{"compound": "cesium gallium manganese oxide (CsGaMnO₄)", "space_group": "Imm2, No. 44", "method": "PBE+U", "energy of formation [eV per atom]": -1.91}
{"compound": "ceria (CeO2)", "space_group": "Fm-3m", "system": "+2% uniaxial strain along [110]", "experimental value": "unstrained CeO2 (Fm-3m): volume 13.18 Å³/atom (298 K, diffraction)", "method": "PET-OMat-S (machine-learned potential)", "volume [Å³ per atom]": 13.7}
{"compound": "scandium tantalum bismuth nitride (Sc₂TaBiN₄)", "space_group": "P6̄m2, No. 187", "system": "-1.5% uniaxial strain along [1-100]", "method": "PET-OMAD-S (machine-learned potential)", "energy relative to the unstrained cell [meV/atom]": 2.461, "uniaxial stress, positive in tension [GPa]": -4.622}
{"compound": "yttrium gallium aluminum oxide (YGa₂AlO₆)", "space_group": "R3, No. 146", "method": "SevenNet-l3i5 (machine-learned potential)", "bulk modulus [GPa]": 163}
{"compound": "AuCuGa2O4", "space_group": "P-6m2", "system": "at 9 GPa", "method": "DFT (r2SCAN)", "theoretical smallest direct gap [eV]": 2.061}
{"compound": "iron cobalt silver silicide (Fe₂Co₄AgSi)", "space_group": "R3̄m, No. 166", "method": "PET-OMat-S (machine-learned potential)", "remark": "without LO-TO splitting", "top optical phonon [cm⁻¹]": 369}
{"compound": "Cs2In2Br3F3", "space_group": "R3m", "system": "+1.2% biaxial strain in the (0001) plane", "method": "DFT-LDA", "theoretical smallest direct gap [eV]": 2.836}
{"compound": "ordered GeTe₀.₇₅Se₀.₂₅", "system": "two-dimensional crystal", "method": "HSEsol", "ionization potential [eV]": 4.65}
{"compound": "Ni₃As₄O₁₄", "space_group": "P1̄, No. 2", "method": "DFT (r2SCAN)", "net moment [μB per atom]": 0.38}
{"compound": "TiFePt₂Ni₄ intermetallic", "space_group": "Pmmm, No. 47", "method": "DFT-LDA", "net moment [μB per atom]": 0.59}
{"compound": "zirconium niobium oxide (ZrNbO₄)", "space_group": "R3̄m, No. 166", "system": "-0.75% uniaxial strain along [11-20]", "method": "DFT (PBEsol)", "lattice constant c [Å]": 17.31, "density [g/cm³]": 6.569, "mean distance to the nearest neighbour [Å]": 2.145, "shortest distance from Nb to its first shell of neighbours [Å]": 2.132, "longest distance from Nb to its first shell of neighbours [Å]": 2.157, "mean transverse strain [%]": 0.312}
{"compound": "half-Heusler lithium zinc nitride", "method": "DFT (PBEsol)", "bulk modulus [GPa]": 126}
{"compound": "Sc4InN5", "space_group": "I4/m", "system": "-2.4% biaxial strain in the (100) plane", "method": "DFT (PBE)", "remark": "doubtful", "energy relative to the unstrained cell [meV/atom]": 18.25}
{"compound": "HgCo₃OF₆", "space_group": "Cmc2₁, No. 36", "method": "PBE+U", "lattice constant a [Å]": 7.152, "lattice constant b [Å]": 12.36, "lattice constant c [Å]": 6.169}
{"compound": "Sn₂CSi", "space_group": "P3m1, No. 156", "method": "DFT (PBE)", "density of states within about 0.2 eV of the Fermi level [states/eV per atom]": 0.413}
{"compound": "ZrOSe", "space_group": "P4/nmm", "method": "DFT (r2SCAN)", "bulk modulus [GPa]": 151}
{"compound": "aluminum antimonide (AlSb)", "system": "-1.2% biaxial strain in the (111) plane", "experimental value": "unstrained AlSb (F-43m): volume 28.86 Å³/atom (diffraction)", "method": "PBE+D3(BJ)", "volume [Å³ per atom]": 28.9}
{"compound": "Tl₂As₂SnS₆", "space_group": "P3̄, No. 147", "system": "+1.2% biaxial strain in the (0001) plane", "experimental value": "unstrained Tl2As2SnS6 (P-3): optical gap 1.68 eV (at an unstated temperature, by diffuse reflectance)", "method": "DFT-LDA", "theoretical band gap [eV]": 0.73}
{"compound": "Hg3NiO4", "space_group": "P63mc", "method": "PBE+U", "volume [Å³ per atom]": 16.5}
{"compound": "alpha-PbO2-type magnesium hydride", "system": "+1% biaxial strain in the (001) plane", "method": "DFT (PBEsol)", "remark": "doubtful", "mean electron mass [electron masses]": 0.41}
{"compound": "Ga₃P₂As", "space_group": "Cc, No. 9", "system": "-3% biaxial strain in the (001) plane", "method": "DFT (PBE)", "hole mass (harmonic mean over directions) [m_e]": 0.173, "energy relative to the unstrained cell [meV/atom]": 22.52, "mean in-plane stress, positive in tension [GPa]": -5.683}
{"compound": "PtAu intermetallic", "space_group": "P6̄m2, No. 187", "system": "+2.25% biaxial strain in the (0001) plane", "method": "DFT (PBE)", "volume [Å³ per atom]": 17.1}
{"compound": "Pb₃SiGe₄", "space_group": "P4̄3m, No. 215", "method": "PET-MAD-S 1.6 (machine-learned potential)", "shear modulus (Hill average) [GPa]": 22.31, "Young's modulus (Hill average) [GPa]": 58.23, "elastic constant C11 [GPa]": 71.56, "elastic constant C12 [GPa]": 38.89, "elastic constant C44 [GPa]": 27.49}
{"compound": "BiNbS₂Se₂", "system": "two-dimensional crystal, +3% biaxial strain in its plane", "method": "HSE06@PBE", "theoretical band gap [eV]": 1.31}
{"compound": "GaAlBN₃", "space_group": "P3m1, No. 156", "method": "DFT (PBE)", "remark": "doubtful: it includes the strain energy of another functional's geometry", "energy of formation [eV per atom]": -0.66}
{"compound": "Ru4GeSi3", "space_group": "R3", "method": "optB88-vdW", "lowest optical phonon at the zone centre (negative if imaginary) [cm⁻¹]": 141.2}
{"compound": "Ti₃Se₂O₄", "space_group": "C2, No. 5", "system": "+1.5% biaxial strain in the (001) plane", "method": "PET-OMat-S (machine-learned potential)", "energy relative to the unstrained cell [meV/atom]": 1.305, "mean in-plane stress, positive in tension [GPa]": 0.560}
{"compound": "SnGeSeTe", "system": "two-dimensional crystal", "method": "DFT-LDA", "lattice constant a [Å]": 4.144, "lattice constant b [Å]": 4.469, "mean distance to the nearest neighbour [Å]": 2.680, "height between the outermost atoms [Å]": 2.807, "shortest distance from Se to its first shell of neighbours [Å]": 2.661, "longest distance from Se to its first shell of neighbours [Å]": 2.670}
{"compound": "aluminum rhodium nitride (Al₃RhN)", "space_group": "Pm3̄m, No. 221", "method": "DFT-LDA", "density of states within about 0.2 eV of the Fermi level [states/eV per atom]": 0.277, "shear modulus (Hill average) [GPa]": 56.71, "Young's modulus (Hill average) [GPa]": 154.5, "elastic constant C11 [GPa]": 231.8, "elastic constant C12 [GPa]": 164.5, "elastic constant C44 [GPa]": 80.48}
{"compound": "sodium antimonide (NaSb)", "space_group": "Fm3̄m, No. 225", "method": "DFT (PBEsol)", "density of states within about 0.2 eV of the Fermi level [states/eV per atom]": 1.060, "mean Fermi velocity [10⁵ m/s]": 5.238, "energy relative to the P21/c structure [meV/atom]": 586.7}
{"compound": "Cr₃GeO₈", "space_group": "Pmmm, No. 47", "system": "on the lattice of Cr3SiO8", "method": "MS2", "net moment [μB per atom]": 0.50}
{"compound": "tin tungsten telluride (SnWTe₄)", "space_group": "P6̄m2, No. 187", "method": "DFT (PBE)", "remark": "doubtful: the k-mesh, or the interpolation on it, may be too coarse", "density of states within about 0.2 eV of the Fermi level [states/eV per atom]": 0.361}